{"formula": "ordered W0.75Mo0.25N", "sg": "Pmm2, no. 25", "case": "+1.6% (100) biaxial strain", "xc": "GGA-PBE", "unit-cell edge length a [Å]": 2.844, "cell length b [Å]": 5.886, "lattice parameter c [Å]": 5.054, "crystallographic density D_x [g/cm3]": 13.81, "mean NN distance [Å]": 2.189, "minimum distance from W to its nearest neighbors [Å]": 2.156}
{"formula": "Hg3As2", "sg": "Pn-3m", "xc": "GGA-PBE", "E_f [eV atom⁻¹]": 0.32}
{"formula": "Lu4Ti3O12", "sg": "R-3, no. 148", "case": "-3% (0001) biaxial strain", "xc": "SevenNet-0+D3(BJ) (machine-learned potential)", "V/N [Å^3/atom]": 10.8}
{"formula": "CsEuGa4H4", "sg": "P2/m, no. 10", "xc": "r2SCAN meta-GGA", "density of states at the Fermi level [states/eV per atom]": 0.362, "spin polarisation in the vicinity of the Fermi level [%]": 59.47, "maximum atom-resolved spin moment [Bohr magnetons]": 6.550}
{"formula": "ordered Mo0.25W0.75Te2", "case": "sheet", "xc": "GGA-PBE", "hole effective mass (harmonic mean over directions) [m₀]": 0.467}
{"formula": "K2TaBiO6", "sg": "P4/mmm", "case": "at 4 GPa", "xc": "revTPSS", "calculated bandgap energy [eV]": 0.00}
{"formula": "ordered Ta0.625Nb0.375C", "sg": "R3m, no. 160", "case": "uniaxial [0001] strain of -0.75%", "xc": "GGA-PBE", "mean ε_trans [%]": 0.205}
{"formula": "GdScFe4", "sg": "F-43m, no. 216", "xc": "MACE-MPA-0 (machine-learned potential)", "remark": "not the ground state", "E_f [eV atom⁻¹]": -0.12}
{"formula": "TiZr2NbSi4", "sg": "Pmm2, no. 25", "xc": "TPSS", "D(E) averaged from about 0.2 eV below to about 0.2 eV above E_F [states/eV per atom]": 0.447}
{"formula": "ordered InP0.5As0.5", "sg": "R3m, no. 160", "case": "+2.4% biaxial strain in (0001), no Poisson relaxation", "xc": "GGA-PBE", "strain energy [meV/atom]": 12.28, "mean in-plane stress σ_∥ (positive = tensile) [GPa]": 2.779}
{"formula": "cubic Sr2NiWO6", "sg": "Fm-3m", "case": "at 2 GPa", "xc": "GGA-PBE", "remark": "doubtful", "effective mass of electrons [m₀]": 0.70}
{"formula": "Hf2Ti2CrC5", "sg": "R-3m, no. 166", "case": "-1% (0001) biaxial strain", "xc": "GGA-PBEsol", "V/N [Å^3/atom]": 10.3}
{"formula": "PZO (PbZrO3)", "sg": "P4mm, no. 99", "lab value": "PbZrO3 (Pbam): volume = 14.25 Å³/atom (300 K, diffraction)", "xc": "GGA-PBEsol", "V/N [Å^3/atom]": 14.4}
{"formula": "NaLiTaNbO6", "sg": "R3", "case": "+3.6% uniaxial strain along [0001]", "xc": "GGA-PBE", "mean ε_trans [%]": -0.096}
{"formula": "In4GaAlN6", "sg": "P3m1, no. 156", "xc": "PET-OMAD-S (machine-learned potential)", "remark": "without LO-TO splitting", "top zone-centre optical mode [cm^-1]": 730}
{"formula": "NaCuH2S2", "sg": "Pccm, no. 49", "case": "+1% (010) biaxial strain", "xc": "PBE+D3", "calculated bandgap energy [eV]": 1.69}
{"formula": "LiCr2InF8", "sg": "I422, no. 97", "case": "+1.2% (001) biaxial strain", "xc": "GGA-PBE", "maximum atom-resolved spin moment [Bohr magnetons]": 3.658, "strain energy [meV/atom]": 0.742, "mean in-plane stress σ_∥ (positive = tensile) [GPa]": 1.372}
{"formula": "ordered MnS0.5Se0.5", "sg": "P4mm, no. 99", "xc": "DFT-LDA", "V/N [Å^3/atom]": 16.5}
{"formula": "NaH", "sg": "Fm-3m", "case": "-0.5% biaxial strain in the (001) plane", "xc": "AM05", "calculated minimum vertical band gap [eV]": 4.583}
{"formula": "Hf2Ti5IrSi8", "sg": "Pm, no. 6", "case": "+3.6% (010) biaxial strain", "xc": "r2SCAN meta-GGA", "D(E) averaged from about 0.4 eV below to about 0.4 eV above E_F [states/eV per atom]": 0.482, "strain energy [meV/atom]": 30.05, "mean in-plane stress σ_∥ (positive = tensile) [GPa]": 8.288}
{"formula": "hafnium pentatelluride (HfTe5)", "case": "sheet, +3% in-plane biaxial strain", "xc": "GGA-PBE", "calculated bandgap energy [eV]": 0.00}
{"formula": "InAlO3", "sg": "R32, no. 155", "case": "R32-ordered, unlike-pair fraction 12%", "xc": "r2SCAN meta-GGA", "remark": "doubtful: it includes the strain energy of another functional's geometry", "E_f [eV atom⁻¹]": -2.46}
{"formula": "ordered InSe0.875S0.125", "sg": "P3m1, no. 156", "xc": "PBE+D3(BJ)", "V/N [Å^3/atom]": 28.9}
{"formula": "HfTiSn2S8", "sg": "C2/m, no. 12", "xc": "GGA-PBE", "remark": "doubtful: the gap is so narrow that the bands may be crossed or inverted", "calculated bandgap energy [eV]": 0.11}